1. Rb2NaCrF5 (P4/mmm): HSE06 hybrid DFT largest local moment 2.90 Bohr magnetons, magnetization 0.00 T, FM stabilisation energy against the most favourable competing order -28 meV per magnetic atom
2. Sn4In2NiSc2 (Cmmm, #65): r2SCAN meta-GGA V/N 22.2 Å³/atom
3. Pd4Os3Re5 (R3m, #160): r2SCAN meta-GGA calculated density 18.32 g/cm3, formation energy ΔEcp relative to the most competing phases 10 meV/atom, electronic density of states at the Fermi level N(EF) 0.81 per eV per atom
4. NiNbAs (Pnma, #62): DFT (PBE) formation energy -0.54 eV/atom
5. CdAgLaCl6 (P-3, #147): r²SCAN+rVV10 V/N 22.4 Å³/atom
6. HfRbOF3 (P21/m, #11): r2SCAN meta-GGA theoretical band gap 5.73 eV
7. Sn3NbCs3Sb2 (Cmcm, #63): r2SCAN meta-GGA magnetization M 0.00 μ_B/atom
8. FeZr2H5 (I4/m, #87): r2SCAN meta-GGA theoretical band gap 0.00 eV
9. Cu2NdGe2 (I4/mmm, #139): r2SCAN meta-GGA V/N 17.4 Å³/atom
10. NaIO3 (Pnma, #62): r2SCAN meta-GGA formation energy -0.96 eV/atom; vs experimental value: formation enthalpy = -481.8 kJ/mol, or -0.9987 eV/atom (298.15 K, National Bureau of Standards evaluation of thermochemical measurements)
11. ZrLu2CaN4 (Fmm2, #42): r2SCAN meta-GGA formation energy -1.88 eV/atom
12. VNbOBr5 (P1, #1): r²SCAN+rVV10 theoretical minimum vertical gap between the valence and conduction bands 0.19 eV
13. LuNaO2 (P4/mmm, #123): r2SCAN meta-GGA formation energy -2.50 eV/atom
14. HfNaON (R-3m, #166): r²SCAN+rVV10 formation energy -2.26 eV/atom
15. SrMo2O16P4 (P21/c, #14): r²SCAN+U calculated density 3.72 g/cm3, formation energy ΔEcp relative to the most competing phases -3 meV/atom
16. CuTe2I (P21/c): r²SCAN+rVV10 magnetization M 0.00 μ_B/atom
17. CsFr2Br5 (C2/m, #12): r²SCAN+rVV10 magnetization M 0.00 μ_B/atom
18. EuTa3Se6 (P6322): r2SCAN meta-GGA V/N 24.2 Å³/atom
19. TlH2SI (Pmma, #51): HSE06 hybrid DFT theoretical minimum vertical gap between the valence and conduction bands 3.03 eV
20. CdO (P63/mmc, #194): r²SCAN+rVV10 formation energy -1.24 eV/atom; vs experimental value: CdO (cubic, Fm-3m): formation enthalpy = -60.86 kcal/mol, or -1.32 eV/atom (298 K)
21. Ti2EuNaO6 (R3, #146): r2SCAN meta-GGA calculated density 5.02 g/cm3, cohesive energy of the solid 6.08 eV/atom
22. Cs2U2O7 (C2/m): r²SCAN+U theoretical minimum vertical gap between the valence and conduction bands 2.16 eV
23. Tl4OCl2 (P4/mmm, #123): r²SCAN+rVV10 V/N 29.8 Å³/atom
24. Os2WScB2 (P-62m, #189): r2SCAN meta-GGA B0 302 GPa